1. cubic calcium hafnate: PBE length of lattice vector a 4.121 angstrom, density 6.327 g/cm³, average nearest-neighbor distance 2.231 angstrom, minimum first-shell distance around Ca 2.914 angstrom, largest Ca–ligand distance in the first coordination shell 2.914 angstrom
2. ZnAl2ZrN4 (Pm), at a pressure of 9 GPa: PBEsol length of lattice vector a 5.226 angstrom, b 3.232 angstrom, c-axis lattice parameter 5.394 angstrom, density 4.859 g/cm³, average nearest-neighbor distance 1.896 angstrom, minimum first-shell distance around Zn 1.974 angstrom
3. Y2TaNbO8 (C222): PBE length of lattice vector a 5.686 angstrom, b 11.11 angstrom, c-axis lattice parameter 5.685 angstrom, density 5.359 g/cm³, average nearest-neighbor distance 2.025 angstrom, minimum first-shell distance around O 1.972 angstrom
4. SrSc2SnO6 (R32), at a pressure of 12 GPa: PBE length of lattice vector a 5.574 angstrom, c-axis lattice parameter 13.63 angstrom, density 5.329 g/cm³, average nearest-neighbor distance 2.025 angstrom, minimum first-shell distance around O 1.989 angstrom, largest O–ligand distance in the first coordination shell 2.154 angstrom
5. PHF2 (P212121), (001) biaxial strain, ε = -1%: r²SCAN+D3(BJ) length of lattice vector a 4.224 angstrom, b 6.036 angstrom, c-axis lattice parameter 7.524 angstrom, density 2.423 g/cm³, average nearest-neighbor distance 1.507 angstrom, minimum first-shell distance around F 1.599 angstrom
6. MnFe2Pt3Ni6 (Pmm2): PBEsol length of lattice vector a 3.628 angstrom, b 3.653 angstrom, c-axis lattice parameter 10.86 angstrom, density 12.74 g/cm³, average nearest-neighbor distance 2.515 angstrom, minimum first-shell distance around Fe 2.432 angstrom
7. Ga5AlN6 (Cm), (001) biaxial strain, ε = -2.4%: PBE length of lattice vector a 16.24 angstrom, b 3.126 angstrom, c-axis lattice parameter 5.268 angstrom, density 5.708 g/cm³, average nearest-neighbor distance 1.918 angstrom, minimum first-shell distance around Al 1.877 angstrom
8. W3PtS2Se6 (P3m1): PBE+D3(BJ) length of lattice vector a 3.263 angstrom, c-axis lattice parameter 25.19 angstrom, density 9.186 g/cm³, average nearest-neighbor distance 2.502 angstrom, minimum first-shell distance around Pt 2.549 angstrom, largest Pt–ligand distance in the first coordination shell 2.559 angstrom
9. PbZrN2 (P3m1): PBE+D3(BJ) length of lattice vector a 3.519 angstrom, c-axis lattice parameter 7.296 angstrom, density 6.928 g/cm³, average nearest-neighbor distance 2.133 angstrom, minimum first-shell distance around Zr 2.046 angstrom, largest Zr–ligand distance in the first coordination shell 2.090 angstrom
10. MnPtGa (P63/mmc), uniaxial strain ∥ [1-100]: +0.5%: PBEsol length of lattice vector a 4.308 angstrom, c-axis lattice parameter 5.330 angstrom, density 12.44 g/cm³, average nearest-neighbor distance 2.542 angstrom, minimum first-shell distance around Mn 2.665 angstrom, largest Mn–ligand distance in the first coordination shell 2.834 angstrom; vs observed: unstrained MnPtGa (P63/mmc): a = 4.331, c = 5.574 Å (300 K, neutron powder diffraction)
11. NbSnSe2Te2 (P2/m): PBE (remark: doubtful) length of lattice vector a 6.594 angstrom
12. Al4HfZrC5 (R3m): PBEsol length of lattice vector a 3.321 angstrom, c-axis lattice parameter 40.75 angstrom, density 5.602 g/cm³, average nearest-neighbor distance 2.080 angstrom
13. Ag3Cu3Sn2 (P-6m2), uniaxial strain ∥ [1-100]: +2.4%: r²SCAN length of lattice vector a 5.938 angstrom, c-axis lattice parameter 4.453 angstrom, density 9.324 g/cm³, average nearest-neighbor distance 2.780 angstrom, minimum first-shell distance around Sn 2.819 angstrom, largest Sn–ligand distance in the first coordination shell 2.971 angstrom
14. TeMoO6 (P4/mbm): r²SCAN length of lattice vector a 5.212 angstrom, c-axis lattice parameter 7.558 angstrom, density 5.169 g/cm³, average nearest-neighbor distance 1.894 angstrom, minimum first-shell distance around Te 1.889 angstrom, largest Te–ligand distance in the first coordination shell 1.907 angstrom
15. NaO (sodium peroxide) (P-62m): PBE length of lattice vector a 6.279 angstrom, c-axis lattice parameter 4.508 angstrom, density 2.524 g/cm³, average nearest-neighbor distance 1.964 angstrom, minimum first-shell distance around Na 2.337 angstrom, largest Na–ligand distance in the first coordination shell 2.486 angstrom; vs observed: a = 6.22, c = 4.47 Å (hexagonal), density = 2.55 g/cm³ (293 K)
16. Al2Ga6Te3Se3S2 (Pm), at a pressure of 3 GPa: r²SCAN+D3(BJ) length of lattice vector a 6.517 angstrom, b 3.778 angstrom, c-axis lattice parameter 15.60 angstrom, density 5.000 g/cm³, average nearest-neighbor distance 2.424 angstrom, minimum first-shell distance around Se 2.435 angstrom